[rev-vdW-DF2] cubic CrTe2 (Pa-3, no. 205): density of electronic states g(E) within roughly 0.4 eV on either side of the Fermi level = 0.595 states/eV per atom, maximum spin magnetic moment on a single atom = 2.659 μ_B, relative energy (octahedral 1T polymorph taken as zero) = 52.05 meV per atom
[SevenNet-l3i5 (machine-learned potential)] cubic Ru (Fm-3m, no. 225): average volume per atom = 14.0 Å³ per atom [measured: Ru (P63/mmc): volume = 13.55 Å³/atom (diffraction)]
[PBE] cubic Ag3Zn (Pm-3m, no. 221): computed bandgap energy = 0.00 eV
[MACE-MPA-0 (machine-learned potential)] CoCuAl2 (P4/mmm): elastic constant C44 = 101.4 GPa, ν_VRH = 0.303, longitudinal sound speed in the polycrystalline material = 6.489 km/s, polycrystalline shear wave velocity = 3.448 km/s, θ_D from elastic constants = 497.3 K
[PBE] monoclinic ZrCe3O8 (C2/c, no. 15) (remark: doubtful: it includes the strain energy of another functional's geometry): relative total energy (P4/mmm phase taken as zero) = -11.92 meV per atom
[r2SCAN] Cu2V4O9 (P-3c1): maximum spin magnetic moment on a single atom = 1.490 μ_B
[EAM (force field)] trigonal Ni5Fe (P-3m1, no. 164): elastic constant C44 = 94.12 GPa
[GFN1-xTB (tight binding)] SiC (P63/mmc): CBM effective mass = 0.65 m₀ [measured: SiC (alpha, wurtzite, P63mc): electron mass = 0.6 m_e (300 K)]
[r2SCAN] low quartz (SiO2), -1.2% equibiaxial strain in (0001) (remark: doubtful): harmonic average of the effective mass of holes over crystal directions = 3.309 m₀
[LDA] rhombohedral NaGeI3 (R3m, no. 160): formation energy per atom = -0.90 eV per atom
[PET-OMat-S (machine-learned potential)] trigonal AlGaN2 (P3m1, no. 156), -1% equibiaxial strain in (0001): total energy per atom referenced to zero strain = 3.066 meV per atom, average in-plane stress (σ_xx + σ_yy)/2 (tensile > 0) = -4.474 GPa
[PBEsol] rhombohedral MgGeN2 (R-3m, no. 166), -1% equibiaxial strain in (0001): unit-cell parameter a = 2.935 angstrom, unit cell dimension c = 14.96 angstrom, density ρ = 5.580 g/cc, average distance from each atom to its closest neighbor = 2.067 angstrom, minimum first-shell distance around N = 2.027 angstrom, first-shell N bond distance (max.) = 2.185 angstrom [measured: unstrained MgGeN2 (Pna21): density = 4.41 g/cm³ (X-ray density, X-ray powder diffraction)]
[PET-OMat-S (machine-learned potential)] W2MoSi6 (C2/m), +1.5% uniaxial strain along [100]: average volume per atom = 13.8 Å³ per atom
[PBE] tetragonal Ti2PbSrO6 (I4mm, no. 107): unit-cell parameter a = 5.489 angstrom, unit cell dimension c = 8.719 angstrom, density ρ = 6.151 g/cc, average distance from each atom to its closest neighbor = 2.011 angstrom, minimum first-shell distance around O = 1.775 angstrom, first-shell O bond distance (max.) = 1.977 angstrom
[CHGNet 0.3.0 (machine-learned potential)] tetragonal TaTiO4 (P-4m2, no. 115): average volume per atom = 10.7 Å³ per atom
[EAM (force field)] cubic Al3Cu (Pm-3m, no. 221): θ_D from elastic constants = 578.1 K
[r2SCAN] spinel Si3N4, -0.75% equibiaxial strain in (001): average volume per atom = 8.2 Å³ per atom [measured: unstrained Si3N4 (P63/m): volume = 10.40 Å³/atom (295 K, diffraction)]
[PBE] rhombohedral GaIn2ScO6 (R3, no. 146): θ_D from elastic constants = 481.9 K
[PBEsol] monoclinic TiZrO4 (C2/m, no. 12), -0.75% equibiaxial strain in (010): first-shell O bond distance (max.) = 2.187 angstrom, ε_zz (z normal to the (010) plane) = 0.578 %
[MACE-MPA-0 (machine-learned potential)] trigonal As2AlNP2 (P3m1, no. 156) (remark: doubtful: it relaxed to a cell whose proportions differ from the given one's by over 8%): average volume per atom = 21.3 Å³ per atom
[PET-OMAD-S (machine-learned potential)] orthorhombic Ga2In2SeTe3 (Fmm2, no. 42), -1.2% equibiaxial strain in (001): total energy per atom referenced to zero strain = 1.668 meV per atom, average in-plane stress (σ_xx + σ_yy)/2 (tensile > 0) = -0.826 GPa
[GFN1-xTB (tight binding)] zinc-blende GeC (F-43m, no. 216), +1% equibiaxial strain in (001): total energy per atom referenced to zero strain = 2.203 meV per atom, average in-plane stress (σ_xx + σ_yy)/2 (tensile > 0) = 2.806 GPa
[PBE] Y2Se3, nanosheet: ionization energy = 6.65 eV
[LDA] Mg2Zn3Cd3O8 (Pm) (remark: doubtful: it includes the strain energy of another functional's geometry): formation energy per atom = -1.81 eV per atom